DFT results

TaW₆Mo (P2/m, no. 10), +2% (001) biaxial strain, out-of-plane dimension fixed; r²SCAN; calculated band gap 0.0 eV
ScGaO3 (R32); GW (G0W0 from PBE); calculated band gap 5.3 eV
Ta₃CN₂ (Imm2, no. 44), ordered Imm2 structure with 33% unlike-atom pairs; revTPSS; calculated band gap 0.0 eV
rutile TiO₂ (P4₂/mnm, no. 136), 7.5 GPa; GFN1-xTB (tight binding); calculated band gap 1.5 eV [experiment: TiO2 (rutile, P42/mnm) at ambient pressure: band gap 3.1 eV]
Bi2Te2Se (R-3m), -4.5% biaxial strain in the (0001) plane; r2SCAN+rVV10; calculated band gap 0.3 eV [experiment: unstrained Bi2Te2Se (R-3m): band gap 0.3 eV]
HfGe₂SiO₈ (Cmmm, no. 65); HSE06@PBE; calculated band gap 4.2 eV
ordered Mg₀.₅Zn₀.₅O (P3m1, no. 156); PBE; calculated band gap 1.6 eV [experiment: Mg0.5Zn0.5O (alloy): band gap 4.5 eV (film, metastable solid solution)]
wurtzite AlN; HSEsol; calculated band gap 5.3 eV [experiment: band gap 6.1 eV (direct)]
LaSbO3 (P21/m), on the lattice of LaAsO3; HSE06; calculated band gap 1.9 eV
ordered Ge₀.₃Si₀.₇ (R3m, no. 160); r²SCAN; calculated band gap 0.7 eV [experiment: Ge0.3Si0.7 (alloy, amorphous): optical gap 1.55 eV (film, hydrogenated (a-Si1-xGex:H), glow discharge)]
PbSrTi2O6 (Fm-3m); HSEsol; calculated band gap 3.1 eV [experiment: Pb0.5Sr0.5TiO3 (alloy): optical gap 3.55 eV (film)]
ordered Ge₀.₅Si₀.₅O₂ (P1, no. 1), ordered C2 structure with 25% unlike-atom pairs; PBE+D3; calculated band gap 3.7 eV
ordered GeS₀.₅Te₀.₅ (Cm, no. 8), -2.4% uniaxial strain parallel to [100]; HSE06; calculated band gap 0.9 eV
2H-GaSb, under biaxial strain of +3.6% in the (0001) plane; HSEsol (remark: doubtful: the step to a band edge, which was taken from another method's bands, may not hold here); calculated band gap 0.0 eV [experiment: GaSb (P63mc): band gap 0.84 eV (nanostructure, monochromated valence EELS onset)]
Li6CSe (P-6m2), at 3 GPa; PBE+D3(BJ); calculated band gap 0.0 eV
W2MoSi6 (C222); optB88-vdW; calculated band gap 0.0 eV
HgZnSnS₄ (I4̄, no. 82), -3% uniaxial strain parallel to [110]; PBEsol; calculated band gap 1.1 eV
ScTiAl2O6 (R3); PBE; calculated band gap 0.0 eV
V2Te3 (R-3), +2% biaxial strain in the (0001) plane; PBE; calculated band gap 0.0 eV
cubic perovskite BaZrO₃, -0.8% uniaxial strain parallel to [111]; LDA; calculated band gap 3.1 eV [experiment: unstrained BaZrO3 (Pm-3m): band gap 4.97 eV (powder, 295 K, diffuse reflectance)]
rock-salt TiN (Fm-3m), -1.2% uniaxial strain along [111]; WC; calculated band gap 0.0 eV [experiment: unstrained TiN (rock-salt (B1), Fm-3m): band gap 0 eV (a metal, no gap)]
Nb₂O₅ (P2₁/m, no. 11); HSE06@PBE; calculated band gap 4.6 eV [experiment: Nb2O5 (amorphous): band gap 3.4 eV]
WN (I4/mmm), -1.2% biaxial strain in the (001) plane; LDA; calculated band gap 0.0 eV
SrPdGa₃ (Cmcm, no. 63), +3% uniaxial strain parallel to [100]; PBEsol; calculated band gap 0.0 eV
LuS (F-43m); r2SCAN+D3(BJ); calculated band gap 0.0 eV
MgTaNbO₆ (P4̄2₁m, no. 113); PBEsol; calculated band gap 2.4 eV
PdSeS (P21/c), -2.4% biaxial strain in the (010) plane; revPBE; calculated band gap 0.4 eV [experiment: unstrained PdSeS (alloy, Pbca): band gap 0.65 eV]
Ga₃PAs₂ (Imm2, no. 44); HSE06; calculated band gap 1.9 eV
Li₃Ag₃Sn₂ (R3m, no. 160), -0.5% uniaxial strain parallel to [11̄00]; r²SCAN; calculated band gap 0.0 eV
Ca3PBi (Pm-3m); HSEsol; calculated band gap 0.6 eV
Sn₂PtS₄Se₂ (P3̄m1, no. 164); GW (G0W0 from PBE); calculated band gap 0.8 eV
Nb2RuAg (P4/mmm); vdW-DF2; calculated band gap 0.0 eV